Calculated properties

| Compound | Symmetry | System | measured | Theory | Remark | Result |
|---|---|---|---|---|---|---|
| ThTeF2 | Pmmn | -2.4% uniaxial strain along [001] | - | GGA-PBEsol | - | energy relative to the unstrained cell 2.587 meV/atom; uniaxial stress, positive in tension -1.828 GPa |
| Sc-Zn-Al compound Sc₃ZnAl₂ | P4/mmm | +3% biaxial strain in the (110) plane | - | GGA-PBEsol | without LO-TO splitting | top optical phonon 274 cm⁻¹ |
| BCK | P-6m2 | - | - | PET-OMat-S (machine-learned potential) | without LO-TO splitting | top optical phonon 871 cm⁻¹ |
| PdIn2 | P4/mmm | - | - | GGA-PBEsol | - | volume 20.8 Å³ per atom |
| WMoRh2 | Pmm2 | - | - | DFT-LDA | doubtful | mean Fermi velocity 4.983 10⁵ m/s |
| Cd₅S₄Te₂Zn | Cm | - | - | PET-MAD-S 1.6+D3(BJ) (machine-learned potential) | - | volume 26.9 Å³ per atom |
| Zn-Co-Al compound ZnCo₃Al₂ | P4/mmm | on the lattice of MgCo3Al2 | - | GGA-PBEsol | - | resistivity from phonons at 300 K (in the basal plane) 5.514 μΩ cm; resistivity from phonons at 300 K (along c) 7.630 μΩ cm; electron-phonon coupling constant λ 0.067; electrons' mean free path at 300 K 27.95 nm |
| CaO₂S₂Sr₃ | P4/mmm | - | - | AM05 | - | volume 21.9 Å³ per atom |
| Y-Zn-Pd compound Y₂ZnPd₃ | R-3m | - | - | HSE | - | volume 18.8 Å³ per atom |
| Li₂PtO₃ (lithium platinate) | C2/m | +0.75% uniaxial strain along [100] | unstrained Li2PtO3 (C2/m): band gap 2.3 eV (UV-visible reflectance) | GGA-PBEsol | - | computed smallest direct gap 2.001 eV |
| BrPb₂Sb | R-3m | - | - | GGA-PBEsol | without LO-TO splitting | top optical phonon 115 cm⁻¹ |
| Ti-Ir-Zn-Al compound TiIrZnAl | F-43m | - | - | GGA-PBEsol | - | energy of formation -0.66 eV per atom |
| zirconium hafnium niobium selenide (Zr₂HfNbSe₈) | C2/m | -1% biaxial strain in the (100) plane | - | optPBE-vdW | - | volume 25.1 Å³ per atom |
| Hg₄SSe₂Te | R3m | on the lattice of Cd4SSe2Te | - | PET-OMat-S (machine-learned potential) | - | lowest optical phonon at the zone centre (negative if imaginary) 13.74 cm⁻¹ |
| Ag₄GeSiTe₆ | Cm | - | - | HSE | - | energy of mixing from Ag2GeTe3 and Ag2SiTe3 in the Imm2 structure -0.443 meV/atom |
| TiClI3 | P63mc | at 1.5 GPa | - | HSE06+D3 | - | computed smallest direct gap 2.621 eV |
| Ti-Au-Ga compound TiAuGa | F-43m | on the lattice of HfAuGa | - | GGA-PBEsol | without LO-TO splitting | top optical phonon 191 cm⁻¹ |
| PbO (lead monoxide) | Pnma | -1% biaxial strain in the (100) plane | - | r2SCAN+rVV10 | - | strain normal to the (100) plane 0.805 % |
| strontium magnesium telluride (SrMgTe₂) | R-3m | - | - | GGA-PBEsol | - | lowest optical phonon at the zone centre (negative if imaginary) 82.20 cm⁻¹; mean electronic relative permittivity 7.426; mean lattice thermal conductivity at 300 K 2.401 W/(m K); lattice thermal conductivity across the c axis at 300 K 2.127 W/(m K); lattice thermal conductivity along the c axis at 300 K 2.949 W/(m K); mean lattice thermal conductivity at 300 K with a single isotope of each element 2.430 W/(m K) |
| oP10-chromium tetraboride | - | - | CrB4 (Immm): volume 7.45 Å³/atom (diffraction) | HISS | - | volume 7.1 Å³ per atom |
| GeIn₂Sb₂Te₇ | P-3m1 | - | - | HSE | - | computed band gap 0.00 eV |
| Cl₆KMgP | P312 | +3.6% biaxial strain in the (10-10) plane | - | SevenNet-0+D3(BJ) (machine-learned potential) | - | volume 28.4 Å³ per atom |
| hafnium vanadium nitride (Hf₃VN₄) | Pmm2 | - | - | PET-OMAD-S (machine-learned potential) | - | volume 10.7 Å³ per atom |
| magnesium lithium tin sulfide (MgLi₂SnS₄) | I-42m | - | - | GGA-PBEsol | - | mean electron mass 0.32 electron masses |
| B2 W₀.₅Mo₀.₅ | Pm-3m | - | - | r²SCAN | - | resistivity at 300 K 6.3 μΩ cm |
| Ta-V-Mo compound Ta₂V₃Mo | R-3m | - | - | r²SCAN | - | computed band gap 0.00 eV |
| Al₃In₂P₃Sb₂ | R3m | - | - | PET-OMAD-S (machine-learned potential) | - | bulk modulus 61 GPa |
| Y-Ni-Cu compound YNi₃Cu₂ | P6/mmm | -0.75% biaxial strain in the (0001) plane | - | GGA-PBEsol | - | volume 13.3 Å³ per atom |
| Ba₅OSe₄ | Immm | - | - | SCAN+rVV10 | - | hole mass (harmonic mean over directions) 0.591 m_e |
| CuPF₆ (cuprous hexafluorophosphate) | Fm-3m | - | - | PET-MAD-S 1.6 (machine-learned potential) | without LO-TO splitting | top optical phonon 773 cm⁻¹ |
| Cd₂S₂Se₃Zn₃ | Imm2 | +1.5% biaxial strain in the (001) plane, other dimensions held | - | GGA-PBEsol | without LO-TO splitting | top optical phonon 285 cm⁻¹ |
| Cu₂MgSe₂SiTe₂ | Fmm2 | - | - | revTPSS | doubtful: it includes the strain energy of another functional's geometry | energy of formation -0.33 eV per atom |